Calculated properties

Experiment gives CrSr3N3 (P63/m) a = 7.724, c = 5.249 Å (single crystal, single-crystal X-ray diffraction). At the PBE level, CrSr3N3 (space group P63/m) shows a lattice constant a of 7.827 angstrom and a cell length c of 5.252 angstrom.

According to r2SCAN, a W-for-Nb substitution in NbBiCa2O6 (space group Amm2) (1 in 4) has a lattice constant a of 7.473 angstrom, a b-axis lattice constant of 5.979 angstrom, a cell length c of 9.316 angstrom, a mean dopant-site bond length (CN = 4) of 1.826 angstrom and a volumetric strain based on volume per atom of -0.933 %.

At the PBEsol level, GeSi3O8 (space group C2) shows a lattice constant a of 7.085 angstrom, a b-axis lattice constant of 7.075 angstrom and a cell length c of 6.976 angstrom.

At the PBEsol level, PbSn2Si (space group R3m) shows a lattice constant a of 4.500 angstrom, a cell length c of 22.10 angstrom, a ρ of 6.075 g/cm³, a ⟨dNN⟩ of 2.677 angstrom and a shortest interatomic distance of 2.592 angstrom.

At the r2SCAN level, a Sb-for-Mg substitution (next to 6 Te) in Mg4CdSeTe4 (space group R-3m) (6.25% Sb) shows a lattice constant a of 4.176 angstrom, a cell length c of 51.37 angstrom, a mean dopant-site bond length (CN = 6) of 3.044 angstrom and a volumetric strain based on volume per atom of 1.256 %.

According to PBE, a Zr-for-Ti substitution in TiHfC2 (space group R-3m) (1 in 7) has a lattice constant a of 3.206 angstrom, a cell length c of 15.65 angstrom, a mean dopant-site bond length (CN = 6) of 2.283 angstrom and a volumetric strain based on volume per atom of 1.906 %.

According to PBEsol, a (001) slab of Co3Fe (about 8 Å thick ({111} on the underlying cubic axes)) has a lattice constant a of 2.473 angstrom, a b-axis lattice constant of 4.251 angstrom, a ⟨dNN⟩ of 2.428 angstrom and a z_max − z_min of the atomic positions of 6.055 angstrom.

According to PBE, a C-for-N substitution in willemite-II silicon nitride (1 in 16) has a lattice constant a of 6.534 angstrom, a mean dopant-site bond length (CN = 3) of 1.834 angstrom and a volumetric strain based on volume per atom of 1.195 %.